Simulation summary

MACE-MPA-0 (machine-learned potential) run on NbMoCu₂Al₄ [P4̄m2] finished: V/N = 15 Å3/atom
DFT-PBEsol run on Ga₆Al₂P₅Sb₃ [R3m] finished: V/N = 23 Å3/atom
DFT-PBEsol run on SrRuTeO6 [P-31m] finished: V/N = 14 Å3/atom
HISS+SOC run on LaPdCuGa [R3m] finished: V/N = 21 Å3/atom
SevenNet-l3i5 (machine-learned potential) run on Fe₃Pt₂Pd₃ [P4̄m2] finished: V/N = 14 Å3/atom
optB86b-vdW run on MoW3S7Te [P3m1] finished: V/N = 19 Å3/atom
DFT-HSE06 run on Co₅Ga₄Al [P4/mmm], ε_[110] = +0.75%, uniaxial finished: V/N = 11 Å3/atom
rVV10 run on C₃HClTe₃ [P2₁/c] finished: V/N = 23 Å3/atom
DFT-r2SCAN run on KAlSe₂ [I4̄2d], under an applied pressure of 6 GPa finished: V/N = 24 Å3/atom
r2SCAN+rVV10 run on Co₆NiTa₂Si₂ [P3m1] finished: V/N = 12 Å3/atom
DFT-PBEsol run on YLuTa₂O₈ [I4̄] finished: V/N = 12 Å3/atom
DFT-PBEsol run on wurtzite ZnTe [P63mc], -2.4% biaxial strain in the (10-10) plane finished: V/N = 27 Å3/atom; vs experimental value: unstrained ZnTe (P63mc): volume = 27.59 Å³/atom (diffraction)
DFT-PBEsol run on Sr2InBi5 [I4/mmm], started as I4/mmm finished: V/N = 31 Å3/atom
rev-vdW-DF2 run on ZrSeTe [P1] finished: V/N = 28 Å3/atom
EAM (force field) run on B2 CoFe [Pm3̄m] finished: V/N = 11 Å3/atom; vs experimental value: volume = 11.66 Å³/atom (diffraction)
PET-MAD-S 1.6 (machine-learned potential) run on LaLiCu₂Ni₂ [P3̄m1], ε_biax = +2% in the (101̄0) plane finished: V/N = 16 Å3/atom